Calculated properties

According to HSE06, HfSn₂SiO₈ in Immm has a cell parameter a of 6.141 Å, a b of 6.529 Å, a lattice parameter c of 6.641 Å, a density of 7.134 g/cc, a ⟨dNN⟩ of 1.907 Å and a shortest nearest-neighbor distance of 1.785 Å. According to r2SCAN, the (010) facet of copper germanium telluride in Imm2 (slab thickness = 12.6 Å) has an E_surf of 0.3 J m-2. At the r2SCAN level, the (101̄0) facet of intermetallic La₆In₂Al in P6̄2m (slab thickness = 7.3 Å) shows a work function φ of 3.0 eV. According to PBEsol, intermetallic ScAgZn₂ in Fm3̄m has a near-Fermi-level density of states (DOS, window half-width ≈ 0.2 eV) of 0.366 states/eV per atom and a ⟨vF⟩ of 5.958 10⁵ m/s. At the BLYP level, the (112̄0) facet of intermetallic PdAg in P6̄m2 (slab thickness = 4.2 Å) (remark: doubtful: it includes the strain energy of another functional's geometry) shows an E_surf of 0.8 J m-2. According to HSE06, the (010) facet of intermetallic Ba₃Pd₂Cu₂ in C2/m (slab thickness = 10.9 Å) has a near-Fermi-level density of states (DOS, window half-width ≈ 0.2 eV) of 0.432 states/eV per atom. According to DD-r²SCANH, the Oᵢ[0] defect in RaAlO₆I in P312 (27-site supercell) (remark: doubtful: the cell's symmetry or starting geometry may have kept it from a lower structure) has a calculated largest gap near EF of 2.861 eV, a calculated gap between the highest occupied and lowest unoccupied levels of 2.861 eV, a total spin magnetic moment of the cell of 2 Bohr magnetons and a largest single-site spin moment (m_max) of 1.506 Bohr magnetons. At the r2SCAN level, Zn6Te5Se in I222 shows a formation enthalpy of -0.4 eV atom⁻¹. According to revPBE0, SrCaSe₂S₂ in Pnc2 (remark: doubtful: it includes the strain energy of another functional's geometry) has a mixing energy relative to SrCaSe₄ and SrCaS₄ in the P4/nbm structure of 17.61 meV/atom. According to r2SCAN, Zr substituting for Nb in GaNbO4 in I-4 (1 in 4) has a calculated largest gap near EF of 5.256 eV and a calculated gap between the highest occupied and lowest unoccupied levels of 0.000 eV. According to rVV10, a freestanding sheet of Pd₅SnTe₂ (palladium tin telluride) in I4/mmm (2L) has a work function φ of 4.5 eV. At the r²SCAN+D3(BJ) level, TaTe₄I in P1̄ shows a cell parameter a of 6.722 Å, a b of 7.936 Å and a lattice parameter c of 8.536 Å. According to PBEsol, the (10-10) surface of TaMo7 in R-3m (3.9 Å film) has a calculated energy gap of 0.0 eV. At the HSE06 level, the (100) facet of SrPd₂InSi (strontium palladium indium silicide) in P4/nmm (slab thickness = 4.3 Å) (remark: doubtful) shows a work function φ of 3.3 eV. At the HSE06 level, Pd8AuSn6 in R-3 shows a calculated energy gap of 0.0 eV. At the SOGGA level, the Cl_Se defect (site 3 of 3) in Ta₂Se₃Te in P6̄m2 (on 1 of 18 sublattice sites) shows a near-Fermi-level density of states (DOS, window half-width ≈ 0.4 eV) of 0.722 states/eV per atom. According to HSE06, the (112̄0) facet of HgZn₃S₃Te in P3m1 (slab thickness = 8.0 Å) has an E_surf of 0.2 J m-2. According to PBEsol, the (110) facet of Tl₂Cu₂SnSe₄ (thallium copper tin selenide) in Fmm2 (slab thickness = 8.0 Å) has an E_surf of 0.2 J m-2. At the PBEsol+SOC level, erbium oxyselenide in P3̄m1 shows a total magnetic moment per atom of 1.1 μB per atom. According to LDA, the (101̄0) facet of intermetallic SrRh₂ in P6₃/mmc (slab thickness = 14.0 Å) has a calculated energy gap of 0.0 eV. In the lab, bulk SrRh2 (Fd-3m) shows a band gap of 0 eV (a metal, no gap). According to vdW-DF-C09, CaC₁₂ (calcium carbide) in P6/mmm has a calculated energy gap of 0.0 eV. In experiments on CaC12 (simple cubic), the band gap is 0 eV (a metal, no gap). According to LDA, the (100) facet of NaAgF₂ (sodium silver fluoride) in R3̄m (slab thickness = 13.6 Å) has an IP of 6.2 eV. At the WC level, intermetallic FeOsIn₆ in Pmn2₁ (remark: doubtful: it includes the strain energy of another functional's geometry) shows a mixing energy relative to OsIn₃ and FeIn₃ in the P42/mnm structure of 2.460 meV/atom. According to PBEsol, the (010) surface of InGaAl3As5 in Cm (6.1 Å film) has an IP of 5.2 eV. According to BEEF-vdW, intermetallic V₂MnNi₃Ga₂ in Pn3̄m (remark: doubtful: it includes the strain energy of another functional's geometry) has a mixing energy relative to VMn₂Ga and VNi₂Ga in the Fm3̄m structure of -6.511 meV/atom. At the r²SCAN+D3(BJ) level, Cs2PbBr4 in C2/m shows a harmonic mean of the directional hole effective masses of 2.167 m_e. According to DD-RSH-CAM, the Cu_Ge defect (site 3 of 3) in CaGe₂O₅ in P1̄ (on 1 of 8 sublattice sites) (remark: doubtful) has a calculated largest gap near EF of 3.284 eV. At the r2SCAN level, CaZnSi (calcium zinc silicide) in P6₃/mmc shows a near-Fermi-level density of states (DOS, window half-width ≈ 0.4 eV) of 0.238 states/eV per atom. According to r2SCAN, BaHf₄S₈ (barium hafnium sulfide) in R3̄m has a near-Fermi-level density of states (DOS, window half-width ≈ 0.4 eV) of 0.334 states/eV per atom. According to HSE03, the (010) facet of CaAg₂ZnF₈ (calcium silver zinc fluoride) in C2/m (slab thickness = 10.3 Å) has a work function φ of 7.7 eV. According to MVS, dimolybdenum nitride in Pmmn has a near-Fermi-level density of states (DOS, window half-width ≈ 0.2 eV) of 0.350 states/eV per atom. At the TM level, Ga substituting for Ge in wurtzite-stannite Cu2CdGeS4 in Pmn21 (1 in 4) shows a calculated largest gap near EF of 0.723 eV and a calculated gap between the highest occupied and lowest unoccupied levels of 0.000 eV. In the lab, undoped Cu2CdGeS4 (orthorhombic wurtzite-like, Pmn21) shows a band gap of 2.05 eV (quoted from earlier experiment).